Calculated properties

- cubic calcium nickel germanide (Ca₃Ni₂₀Ge₆) (Fm3̄m, cubic): DFT-r2SCAN (remark: the magnetic order is undecided) total magnetic moment per atom 0.00 μ_B/atom
- cubic Mo₃Sb₄Te₃ (Im3̄m, cubic): r²SCAN+rVV10 total magnetic moment per atom 0.09 μ_B/atom
- monoclinic cobalt scandium aluminum oxide (Co₂ScAl₃O₈) (P2₁, monoclinic): r²SCAN+U total magnetic moment per atom 0.00 μ_B/atom
- TlBa2BiO6 (P21/c): DFT-r2SCAN total magnetic moment per atom 0.00 μ_B/atom
- orthorhombic ordered HgSe₀.₂₅S₀.₇₅ (Pmn2₁, orthorhombic): r²SCANh total magnetic moment per atom 0.00 μ_B/atom
- cubic manganese tin carbide (Mn₃SnC) (Pm3̄m, cubic): DFT-r2SCAN total magnetic moment per atom 0.00 μ_B/atom [observed: saturation moment per atom = 0.234 μB (cubic antiperovskite, powder, 5 K, SQUID magnetization)]
- cubic intermetallic Mn₅Co₂₄ (I4̄3m, cubic): DFT-r2SCAN total magnetic moment per atom 2.14 μ_B/atom
- tetragonal ordered In₀.₅Al₀.₅Bi (I4̄2d, tetragonal): r²SCAN+rVV10 total magnetic moment per atom 0.00 μ_B/atom
- LaIrC2 (P41): DFT-r2SCAN total magnetic moment per atom 0.00 μ_B/atom
- Ni7CuSi4 (Pm): DFT-r2SCAN total magnetic moment per atom 0.00 μ_B/atom
- trigonal copper selenide (Cu₂Se) (P3̄m1, trigonal): DFT-r2SCAN total magnetic moment per atom 0.00 μ_B/atom
- orthorhombic platinum antimonide (Pt₃Sb₂) (Ibam, orthorhombic): DFT-r2SCAN total magnetic moment per atom 0.00 μ_B/atom
- monoclinic lead titanium tin oxide (PbTiSnO₆) (P2₁/c, monoclinic): r²SCAN+rVV10 total magnetic moment per atom 0.00 μ_B/atom
- GdAg12Cd11ZnGa11Te36 (Cm): r²SCAN+rVV10 (remark: the magnetic order is undecided) total magnetic moment per atom 0.10 μ_B/atom
- monoclinic sodium neodymium iron oxide (NaNd₂FeO₆) (P2₁/c, monoclinic): r²SCAN+U (remark: 4f moments left out) total magnetic moment per atom 0.00 μ_B/atom
- hexagonal scandium magnesium carbide (Sc₂MgC) (P6₃/mmc, hexagonal): DFT-r2SCAN (remark: the magnetic order is undecided) total magnetic moment per atom 0.07 μ_B/atom